Calculated properties

## TiCu2 in Cmcm, No. 63
r²SCAN results
net moment: 0.00 μB/atom

## CsLuCdTe3 in Cmcm
r²SCAN results
energy of formation: -1.25 eV/atom

## GaSn2Bi in R3m, No. 160
r²SCAN+rVV10 results
density: 6.43 g/cm³
energy above competing phases: 20 meV/atom
cohesive energy: 3.11 eV/atom
states at Fermi level: 0.05 per eV per atom

## quadruple perovskite NaMn7O12 in Im-3, No. 204, (1 1 0) slab
r²SCAN results
adsorption energy of O by r2SCAN: 2.371 eV
adsorption energy of OOH by r2SCAN: 3.11 eV
adsorption energy of O less that of OOH by r2SCAN: -0.74 eV

## BaGeMoO6 in Fddd, No. 70
HSE results
energy of formation: -2.15 eV/atom

## cadmium carbodiimide (CdCN2) in R-3m, No. 166
r²SCAN+rVV10 results
net moment: 0.00 μB/atom

## CuCdGaS3 in Cm, P on S's site
the study of a defect (r²SCAN, against HSE06's band edges) results
defect's formation energy in mid-gap, under the growth that favours it: 0.83 eV
defect's formation energy in mid-gap on its cheapest site, under the growth that favours it: 0.39 eV

## La3V2N6 in I4/mmm, No. 139
r²SCAN results
density: 6.58 g/cm³
energy above competing phases: -140 meV/atom
cohesive energy: 6.07 eV/atom
states at Fermi level: 0.25 per eV per atom

## Hf2AlGe3 in Amm2, No. 38
r²SCAN results
energy of formation: -0.52 eV/atom

## Pb2SeS in R-3m, No. 166, neutral missing Pb atom (VPb)
r²SCAN+rVV10 results
change of the net moment by a vacancy: 0.00 μB

## SrSmAl3O7 in Cmm2
r²SCAN results
remark: 4f moments left out
net moment: 0.00 μB/atom

## zinc-blende ZnSe in F-43m
the study of doping limits (r²SCAN+rVV10, against HSE06's band edges) results
n-type doping limit below the conduction-band bottom: -0.04 eV
p-type doping limit above the valence-band top: -0.51 eV
lower doping limit: -0.51 eV

## Sr3(BO3)P in P63/mmc, No. 194
an estimate of Ce³⁺'s light (PBEsol ΔSCF and a learned potential's force constants, scaled to measurement) results
estimated energy of Ce³⁺'s 5d-4f emission: 2.68 eV

## RaSe2S in P-421m
r²SCAN+rVV10 results
net moment: 0.00 μB/atom

## TaNb2O6 in P42/mnm
GGA-PBEsol results
density: 7.28 g/cm³
energy above competing phases: 31 meV/atom
states at Fermi level: 0.24 per eV per atom

## Mn4Sb3Te in P-6m2, No. 187
r²SCAN results
remark: the magnetic order is undecided
largest atomic moment: 4.22 μB
magnetisation: 0.00 T
size of the spin polarisation at Fermi level: 0.00 %
lead of parallel spins over the best other order: -1 meV per magnetic atom